First-principles data

Compound	Space group	System	Theory	Remark	Result	expt.
ordered Sn0.1Ge0.9	R3m	-1.2% uniaxial deformation along [1-100]	GGA-PBEsol	-	average volume per atom 23.9 A^3/atom	-
ordered Ge2.5Si0.5N4	F-43m	ε_biax = -3% in the (001) plane	GGA-PBE	doubtful	harmonic average of the effective mass of holes over crystal directions 0.699 m₀; elastic strain energy 25.30 meV atom⁻¹	-
Ag (silver)	Fm-3m	-	LDA	-	bulk modulus 139 GPa	bulk modulus = 103.6 GPa (single crystal, from (C11+2C12)/3, ultrasonic)
Mo2Se3Te	P3m1	-1.5% biaxial strain in the (0001) plane	HSE06@PBE	-	calculated lowest direct band-gap energy E_dir 1.700 eV	Mo2Se3Te (alloy, P63/mmc): optical gap = 1.42 eV (1 layer, photoluminescence peak)
TiTa2NbO8	Immm	under 6 GPa	LDA	-	electronic density of states near the Fermi level (within about 0.4 eV) 0.509 states/eV per atom	-
double perovskite strontium copper tellurate	-	-	PBE+D3	-	calculated VBM–CBM gap 1.15 eV	-
AgAu2Pt	F-43m	-	revPBE	-	electronic density of states near the Fermi level (within about 0.2 eV) 0.320 states/eV per atom; Fermi velocity averaged over the Fermi surface 9.158 10⁵ m/s	-
PdNiGe2	Pmc21	ε_biax = -3% in the (001) plane	r²SCAN	-	electronic density of states near the Fermi level (within about 0.2 eV) 0.276 states/eV per atom; elastic strain energy 13.62 meV atom⁻¹; average in-plane stress (tensile positive) -4.574 GPa	-
CaAl2HfO6	P4/mmm	-	r2SCAN+rVV10	without LO-TO splitting	highest-frequency Γ mode without LO–TO splitting 858 cm-1	-
Ag2CoV2O7	P-421m	-	PBE+U	-	E_form -1.65 eV atom⁻¹	-
Ni6Si2Ge	P-6	at 5 GPa	GGA-PBEsol	doubtful: the k-mesh, or the interpolation on it, may be too coarse	length of lattice vector a 6.370 Å; c 2.748 Å; largest Ni–ligand distance in the first coordination shell 2.748 Å	-
alpha-Sr2VO4	I4/mmm	ε_biax = +0.75% in the (110) plane	PET-OMat-S (machine-learned potential)	-	elastic strain energy 1.168 meV atom⁻¹; average in-plane stress (tensile positive) 1.781 GPa	-
anti-CdI2-type Ti2O	P-3m1	-3% biaxial strain in the (0001) plane	GGA-PBE	-	average volume per atom 11.8 A^3/atom	-
ZrReSe4	P-6m2	-	PBE+D3(BJ)	-	E_form -0.63 eV atom⁻¹	-
NbVSi2	Pmmm	-	GGA-PBE	-	electronic density of states near the Fermi level (within about 0.2 eV) 0.644 states/eV per atom	-
1T-HfSe2	P-3m1	-4.5% biaxial strain in the (0001) plane, other dimensions held	HSE03	doubtful: the step to a band edge, which was taken from another method's bands, may not hold here	calculated VBM–CBM gap 0.00 eV	unstrained HfSe2 (P-3m1): band gap = 1.13 eV
CsCdF3	Pm-3m	on the lattice of CsMgF3	GGA-PBEsol	without LO-TO splitting	highest-frequency Γ mode without LO–TO splitting 581 cm-1	-
α-lithium aluminate	-	-	rigid-ion Morse (force field)	without LO-TO splitting	highest-frequency Γ mode without LO–TO splitting 849 cm-1	-
wurtzite aluminum arsenide	-	+3% shear deformation between [0001] and [11-20]	PET-OMat-S (machine-learned potential)	-	elastic strain energy 2.300 meV atom⁻¹; shear stress τ 1.054 GPa	-
VTe2 (vanadium ditelluride)	-	sheet	GGA-PBEsol	-	ionization potential (IP) 5.15 eV	-
PbTiO2Se	P4mm	-	RPBE	doubtful	me* 0.89 m₀	-
NbNO5	P4/nmm	-	GGA-PBEsol	doubtful	me* 0.71 m₀	-
ordered Sn0.5Si0.5C	P-4m2	-	GGA-PBE	-	calculated VBM–CBM gap 1.14 eV	-
HfCl4	P2/c	+4.5% shear strain between [010] and [001]	PET-MAD-S 1.6+D3(BJ) (machine-learned potential)	-	elastic strain energy 2.023 meV atom⁻¹; shear stress τ 0.534 GPa	-
Si3H	P-3m1	-2% biaxial strain in the (0001) plane	LDA	-	average volume per atom 16.8 A^3/atom	-
Mg3STe2	P-3m1	-	optB88-vdW	-	me* 0.25 m₀	-
Ge5C3	P3m1	under 8 GPa	revTPSS	-	electronic density of states near the Fermi level (within about 0.2 eV) 0.300 states/eV per atom	-
Ba2HfZrO6	P4/mmm	-	LAK	doubtful	harmonic average of the effective mass of holes over crystal directions 1.318 m₀	-
HfTiO4	Pmmm	-	r²SCAN	-	average volume per atom 11.5 A^3/atom	-
BiS2 (bismuth disulfide)	P63/mmc	-	r2SCAN+D3(BJ)	-	electronic density of states near the Fermi level (within about 0.2 eV) 0.837 states/eV per atom; energy relative to the C2/m phase 431.8 meV atom⁻¹	-
YTaO4 (yttrium tantalate)	P-4m2	-	GGA-PBE	-	average volume per atom 11.6 A^3/atom	YTaO4 (P2/c): volume = 12.25 Å³/atom (diffraction)
cubic strontium titanate	-	-	LDA	-	calculated lowest direct band-gap energy E_dir 2.137 eV	smallest direct gap = 3.75 eV (cubic perovskite, Γ-Γ)